Simulation summary

We ran PBEsol on lanthanum copper oxyselenide (LaCuOSe) (space group P4/nmm) ((110)-plane biaxial strain: -1.5%) and found that its calculated E<sub>g</sub> (direct) is 1.407 eV. When unstrained LaCuOSe (P4/nmm) is measured, the band gap is 2.8 eV (direct).
When ordered Si<sub>2.5</sub>Ge<sub>1.5</sub>C (space group I-4m2) (+3% (001) biaxial strain, out-of-plane dimension fixed) is calculated with PBE, the average nearest-neighbor distance ⟨d<sub>NN</sub>⟩ is 2.203 Å, the distance from silicon to the closest atom in its first coordination shell is 2.094 Å and the distance from Si to its farthest first-shell neighbor is 2.365 Å.
When Fe<sub>2</sub>PtNi<sub>9</sub> (space group Cmmm) is calculated with TPSS, the total magnetic moment per atom is 0.98 Bohr magnetons per atom.
We ran PET-OMAD-S (machine-learned potential) on MgPtAgGa (space group F-43m) (P = 8 GPa) and found that its volume per atom is 15.0 Å3/atom.
We ran HSEsol on magnesium germanium nitride (MgGeN<sub>2</sub>) (space group R3m) and found that its calculated E<sub>g</sub> (direct) is 1.161 eV. Experiment gives MgGeN2 (Pna21) a band gap of 4.28 eV (film, optical transmittance).
We ran MACE-MPA-0 (machine-learned potential) on ordered Si<sub>0.5</sub>Ge<sub>0.5</sub> (space group I-4m2) and found that its polycrystalline shear modulus in the Voigt-Reuss-Hill approximation is 45.38 GPa, its E<sub>VRH</sub> is 114.3 GPa, its stiffness matrix element C11 is 148.5 GPa, its stiffness matrix element C12 is 30.87 GPa, its stiffness matrix element C13 is 58.42 GPa and its stiffness matrix element C33 is 120.0 GPa.
When ordered In<sub>0.5</sub>Ga<sub>0.5</sub>Se (space group R3m) (+4.5% [1-100] uniaxial strain) is calculated with PET-OMAD-S+D3(BJ) (machine-learned potential) (remark: without LO-TO splitting), the highest optical phonon frequency at Γ is 261 cm-1.
When a freestanding sheet of GeBi<sub>2</sub>Te<sub>4</sub> (uniaxially strained by +2% along a shortest lattice vector, transverse dimensions unchanged) is calculated with PBE (remark: doubtful: the gap is so narrow that the bands may be inverted), the m<sub>h</sub>* (harmonic average over directions) is 0.616 m_e.
When La2WSe6 (space group R-3) (at 1.5 GPa) is calculated with PBE, the volume per atom is 24.8 Å3/atom.
When HfTiSi4 (space group Amm2) (+3% biaxial strain in the (001) plane) is calculated with PBE, the distance from Si to its farthest first-shell neighbor is 2.816 Å and the out-of-plane strain ε<sub>⊥</sub> for the (001) orientation is -2.254 %.
We ran PBE+D3(BJ) on ordered WS<sub>1.75</sub>Se<sub>0.25</sub> (space group P3m1) (+1.6% [1-100] uniaxial strain) and found that its strain averaged over the two transverse directions is -0.261 %.
When Sb<sub>2</sub>FeAlO<sub>6</sub> (space group C2/m) is calculated with PW91 (remark: doubtful), the heat of formation is -1.51 eV/atom.